Compound	Space group	System	Functional	Remark	Calculated energy band gap [eV]	measured
trigonal Cd1 Mg1 S1 Se1 (112̄0) surface	P3m1	film 8.4 angstroms in thickness	PBE	-	2.1	-
alpha-Na₂MoO₄	-	-	r2SCAN+rVV10	-	4.9	optical gap = 4.57 eV (absorption edge from [F(R)hv]^2 plot, UV-Vis diffuse reflectance)
GaAlO3	R-3	(0001) surface, 4.4 Å film	HSE06@PBE	-	4.6	GaAlO3 (alloy, R-3c): band gap = 6.45 eV (film, XPS energy-loss onset)
rock-salt PbSe	Fm3̄m	-	PBEsol	-	0.2	band gap = 0.27 eV (approximate)
Mg3F2Br4	I4/mmm	(100) surface, 7.7 Å film	WC	-	4.2	-
monoclinic intermetallic CoAl₇	P2/m	-	PBEsol	-	0.0	-
Li4NiPdAs4	C2/m	-	PW91	-	0.0	-
monoclinic HfZrO₄ (hafnium zirconium oxide)	P2₁/m	(010)-oriented surface, film 7.2 angstroms in thickness	HSE06@PBE	-	5.4	-
monoclinic Al2 In2 O1 S5 (100) surface	C2	film 18.1 angstroms in thickness	PBEsol	-	0.9	-
BaZrO2	R3m	(11-20) surface, 7.5 Å film	PBE	-	0.0	-
rhombohedral Ge3 Si1 (112̄0) surface	R3m	H-terminated 12.0 Å slab	HSE06@PBE	-	1.4	-
Ca2Si2As3Br3	Cm	-	PBEsol	-	0.0	-
MoReS2Te2	Cm	sheet, 1 layer	r2SCAN+rVV10	-	0.0	-
hcp Lu (0001) surface	-	film 16.1 angstroms in thickness	PBEsol	-	0.0	bulk Lu (P63/mmc): band gap = 0 eV (a metal, no gap)
orthorhombic Ge1 Si14 Sn1	Amm2	-	r2SCANh	-	1.1	-
orthorhombic Br1 In2 P1	Pmn2₁	-	HSE06@PBE	doubtful: the k-points may have missed a band edge, or a crossing of bands	0.7	-
As1 Cu1 S1	-	slab cut parallel to the (001) plane, slab thickness of about 11 Å	PBEsol	-	0.0	-
ZrN (zirconium nitride)	-	slab cut parallel to the (101̄0) plane, slab thickness of about 8 Å	HSE06	-	0.0	-
trigonal Cd2 Se1 Te1 (112̄0) surface	P3m1	film 8.9 angstroms in thickness	PBE0@PBE	-	2.9	-
rhombohedral AgBiS₂ (silver bismuth sulfide)	R3̄m	(112̄0)-oriented surface, film 4.0 angstroms in thickness	PBE	-	1.4	bulk AgBiS2 (cubic distorted rocksalt, Fm-3m): optical gap = 0.9 eV (bulk)
Ge2Si3	C2/m	(110) surface, 7.7 Å film, hydrogen-capped	HSE06	-	2.2	-
orthorhombic InGaAlAs₃ (indium gallium aluminum arsenide)	Imm2	(100)-oriented surface, film 8.2 angstroms in thickness	PBEsol	-	0.9	-
AlSb	F-43m	-	r2SCAN+D3(BJ)	-	1.5	band gap = 1.65 eV (zincblende)
L10 MnGa (110) surface	-	film 3.8 angstroms in thickness	r2SCAN	-	0.0	-